| formula | space group | case | functional | remark | highest phonon wavenumber at q = 0 (without LO–TO splitting) [cm⁻¹] | experiment |
|---|---|---|---|---|---|---|
| Ca4Se3Te | Cm | - | MACE-MPA-0+D3(BJ) (machine-learned potential) | without LO-TO splitting | 210 | - |
| BaSi2 | P6/mmm | at 2 GPa | SevenNet-0 (machine-learned potential) | without LO-TO splitting | 264 | BaSi2 (orthorhombic, Pnma): highest zone-centre phonon = 486 cm⁻¹ (film, Raman microscopy) |
| B1 lithium bromide | - | - | r2SCAN | without LO-TO splitting | 159 | LiBr (Fm-3m): highest zone-centre phonon = 171 cm⁻¹ (film, 295 K, far-infrared transmission minimum) |
| BaAg₂Al | #166 | - | PET-OMat-S (machine-learned potential) | without LO-TO splitting | 229 | - |
| SiGe | #194 | - | PBE | without LO-TO splitting | 253 | Si0.5Ge0.5 (diamond-type random alloy, Fd-3m): highest zone-centre phonon = 490 cm⁻¹ (film, 300 K, Raman scattering) |
| Sn₃GeSi₈ | #8 | - | PET-OMAD-S (machine-learned potential) | without LO-TO splitting | 458 | - |
| hexagonal molybdenum phosphide | - | - | PET-MAD-S 1.6 (machine-learned potential) | without LO-TO splitting | 369 | highest zone-centre phonon = 409 cm⁻¹ (single crystal, Raman at room temperature) |
| CaAu₂In | #225 | - | AM05 | without LO-TO splitting | 203 | - |